DFT results

Crystal & Space group & System & Functional & Remark & Result & measured \\
\hline
Er-doped zinc-blende GaN (41.7% of cations replaced) & - & zero stress, one Ga$_{28}$Er$_{20}$N$_{48}$ special quasirandom structure (SQS) & DFT-r2SCAN & not checked against measurements & unit-cell parameter a 4.792 angstrom & - \\
rutile TiO$_2$ with 2 Ti replaced by Al and 1 oxygen vacancy in a supercell of 8 formula units & - & film orientation: (101), in-plane lattice: clamped to SnO$_2$, space group: P1, configuration: lowest in energy found, axes: ideal rutile cell & DFT-PBEsol & not checked against measurements & cell parameter a 4.755 angstrom; b lattice parameter 4.770 angstrom; lattice parameter c 2.909 angstrom; unit-cell volume per formula unit (V/Z) 32.88 Å³; greatest deviation of any interaxial angle from 90° 3.7 ° & - \\
Pca2₁ HfO$_2$ with 6.25% Er on cation sites, compensated by vacancies on 1.56% of O sites & - & (111) film, +2% biaxial strain, one Hf$_{30}$Er$_2$O$_{63}$ SQS & DFT-r2SCAN & not checked against measurements & unit-cell parameter a 5.304 angstrom; unit-cell parameter b 5.089 angstrom; lattice constant c 5.120 angstrom & - \\
MgCu$_4$In & F$\bar{4}$3m, #216 & - & DFT-PBEsol & - & a-axis lattice constant 6.9593 angstrom & a = 7.059 Å (diffraction) \\
wurtzite ZnO with Cd on 50% of the cation sites & - & stress-free, one quasi-random Zn24Cd24O48 cell & r2SCAN+rVV10 & not checked against measurements & unit-cell parameter a 3.419 angstrom; lattice constant c 5.404 angstrom & - \\
Y,Sc-codoped polar orthorhombic (Pca2_1) ZrO$_2$ with Y on 6.25% and Sc on 6.25% of the cation sites and compensating vacancies on 3.12% of the O sites & - & zero stress, one Zr$_{28}$Y$_2$Sc$_2$O$_{62}$ special quasirandom structure (SQS) & DFT-HSE06 & not checked against measurements; a more distorted form of the stress-free polar phase is lower & unit-cell parameter a 5.261 angstrom; unit-cell parameter b 5.072 angstrom; lattice constant c 5.119 angstrom & - \\
zinc blende Al0.75Sc0.25N with Ga on 16.7% of the cation sites & - & stress-free, one quasi-random Al28Sc12Ga8N48 cell & DFT-PBEsol & - & unit-cell parameter a 4.514 angstrom & - \\
SrHfO$_3$ (perovskite, 8 f.u. cell, 1 Nb in place of Hf, 1 N in place of O) & - & zero-stress geometry in P1, lowest-energy atomic arrangement found, axes chosen so that a$_{pc}$ ≤ b$_{pc}$ ≤ c$_{pc}$ & r2SCAN+rVV10 & not checked against measurements & cell parameter a 4.058 angstrom; b lattice parameter 4.063 angstrom; lattice parameter c 4.093 angstrom; unit-cell volume per formula unit (V/Z) 67.48 Å³; mean octahedron–anion–octahedron bond angle 158.2 °; greatest deviation of any interaxial angle from 90° 0.1 ° & - \\